Calculated properties

Calculations on In2GaP2As (P3m1) with PBE+D3(BJ) yield an energy of formation of -0.23 eV/atom.
Calculations on trigonal WMoN2 (P-3m1) with PET-OMat-S (machine-learned potential) yield a bulk modulus of 352 GPa.
Calculations on hexagonal Co3Si (P63/mmc) (spins alternating (0001) planes) with DFT (PBE) (remark: doubtful: it includes the strain energy of another functional's geometry) yield an energy relative to the ferromagnetic start of 10.50 meV per Co atom.
With DFT (PBE), we obtain for tetragonal VZn2Al (P4/mmm) a lowest optical phonon at the zone centre (negative if imaginary) of 158.6 cm⁻¹.
With rSCAN, we obtain for monoclinic Sn2Ge3Te5 (C2/m) (remark: doubtful: it includes the strain energy of another functional's geometry) an energy of formation of -0.09 eV/atom.
Calculations on tetragonal WV2MoO10 (P-4) (+2% uniaxial strain along [100], other dimensions held) with hybrid DFT (HSE06) yield a computed band gap of 2.64 eV.
Calculations on cubic CaCoO3 (Pm-3m) with revPBE yield a density of states within about 0.2 eV of the Fermi level of 0.656 states/eV per atom, a spin polarisation near the Fermi level of -76.42 % and a largest spin moment on one atom of 1.787 μB.
With DFT (LDA), we obtain for tetragonal PbZrO3 (P4mm) (remark: doubtful: it includes the strain energy of another functional's geometry) an energy of formation of -2.85 eV/atom.
Calculations on hexagonal WS2 (P63/mmc) (+1.5% uniaxial strain along [1-100], other dimensions held) with PBE+D3(BJ) yield a lowest optical phonon at the zone centre (negative if imaginary) of 28.81 cm⁻¹, a mean electronic relative permittivity of 11.64 and a long-wavelength refractive index (mean over directions) of 3.412. In experiments on unstrained WS2 (3R, R3m), the electronic permittivity is 6.8 (along c, from reflectance at 0.83 um, at liquid-nitrogen temperature). In experiments on unstrained WS2 (layered, uniaxial, P63/mmc), the refractive index is 2.44 (at 1550 nm, along c, spectroscopic ellipsometry).
With PBE+D3(BJ), we obtain for hexagonal PVSe4 (P-6m2) a density of 5.523 g/cm³, a mean distance to the nearest neighbour of 2.517 Å, a lattice constant a of 3.288 Å, a lattice constant c of 12.78 Å and a mean distance from the P site to its 6 nearest neighbours of 2.552 Å.
Calculations on hexagonal MoTaS2Se2 (P-6m2) with PBE+D3(BJ) yield a volume of 19.2 Å³/atom.
Calculations on a sheet of GeSnS4 (on the lattice of GeSnSe4) with DFT (PBEsol) yield an ionization energy of 6.84 eV.
With DFT (PBE), we obtain for a two-dimensional (2D) nanosheet of Hf3TiS8 (+2% biaxial strain in its plane) an ionization energy of 6.31 eV.
With DFT (PBEsol), we obtain for orthorhombic TiTaSiGe (Pmmm) (-1% biaxial strain in the (001) plane) a volume of 15.3 Å³/atom.
Calculations on rhombohedral InGaSc2N4 (R3m) (-1.5% biaxial strain in the (0001) plane) with DFT (PBE) yield a strain normal to the (0001) plane of 0.988 %.
With DFT (r2SCAN), we obtain for monoclinic LiPSe2 (C2/m) an energy of formation of -0.58 eV/atom.
With DFT (r2SCAN), we obtain for orthorhombic BiNbTe4 (Imma) (+1% biaxial strain in the (010) plane) a volume of 34.9 Å³/atom.
Calculations on InN (-3% biaxial strain in the (10-10) plane) with DFT (LDA) yield a computed band gap of 0.00 eV. Experiment gives unstrained InN (wurtzite, P63mc) a band gap of 0.7 eV (298 K, approximate).
With DFT (LDA), we obtain for hexagonal Mn2AlAs3 (P-6m2) (at 9 GPa) a density of states within about 0.2 eV of the Fermi level of 0.698 states/eV per atom.
Calculations on a sheet of In2Te3 (-1% biaxial strain in its plane) with PBEsol+D3(BJ) yield a density of states within about 0.2 eV of the Fermi level of 0.384 states/eV per atom.
With HSE06@PBE, we obtain for a two-dimensional (2D) nanosheet of GeBi2Te4 (remark: doubtful) an electron affinity of 3.95 eV.
With DFT (PBEsol), we obtain for orthorhombic NbW (Cmmm) (+1.5% uniaxial strain along [010], other dimensions held) (remark: without LO-TO splitting) a top optical phonon of 230 cm-1.
Calculations on tetragonal Cs2AgBiIBr5 (I4mm) with DFT (PBE) yield a hole mass (harmonic mean over directions) of 0.389 m_e.
Calculations on tetragonal Sr4WCr3O12 (P4/mmm) with PBE+U yield a largest spin moment on one atom of 2.860 μB.
Calculations on SiO2 (Ima2) (-1.6% biaxial strain in the (001) plane) with DFT (PBEsol) (remark: doubtful) yield a lattice constant a of 9.666 Å, a lattice constant b of 8.506 Å, a lattice constant c of 5.136 Å and a strain normal to the (001) plane of -0.078 %.
With DFT (PBEsol), we obtain for half-Heusler LiZnP a computed smallest direct gap of 1.635 eV.
Calculations on trigonal WSiC2 (P3m1) (+1% biaxial strain in the (0001) plane, other dimensions held) with DFT (LDA) (remark: doubtful: the average over energy may be far from the value at the Fermi level itself, and can even change the other way) yield a density of states within about 0.2 eV of the Fermi level of 0.358 states/eV per atom.
With MACE-MPA-0 (machine-learned potential), we obtain for trigonal GeSi7C7Sn (P3m1) an elastic constant C44 of 68.14 GPa, a Poisson's ratio (Hill average) of 0.273, a Vickers hardness (empirical estimate) of 12.98 GPa, a longitudinal speed of sound in a polycrystal of 8.281 km/s, a transverse speed of sound in a polycrystal of 4.629 km/s and an elastic Debye temperature of 666.3 K.
With MACE-MPA-0+D3(BJ) (machine-learned potential), we obtain for trigonal TiSnS4 (P3m1) a lowest optical phonon at the zone centre (negative if imaginary) of 32.37 cm⁻¹.
With PET-OMat-S (machine-learned potential), we obtain for Au (-0.75% biaxial strain in the (001) plane) an energy relative to the unstrained cell of 0.129 meV/atom and a mean in-plane stress, positive in tension of -0.171 GPa.
With DFT (r2SCAN), we obtain for hexagonal MgCo6Ge6 (P6/mmm) (+2.4% uniaxial strain along [11-20]) a lattice constant a of 5.025 Å, a lattice constant c of 7.582 Å, a density of 8.030 g/cm³, a mean distance to the nearest neighbour of 2.413 Å, a shortest distance from Mg to its first shell of neighbours of 2.557 Å and a longest distance from Mg to its first shell of neighbours of 3.199 Å. Experimentally, unstrained MgCo6Ge6 (P6/mmm) has a = 5.071, c = 7.745 Å (diffraction).
With DFT (LDA), we obtain for W3VS7Se (P3m1) (+2.4% biaxial strain in the (0001) plane, other dimensions held) a density of states within about 0.4 eV of the Fermi level of 0.193 states/eV per atom, a spin polarisation near the Fermi level of -17.08 % and a largest spin moment on one atom of 0.600 μB.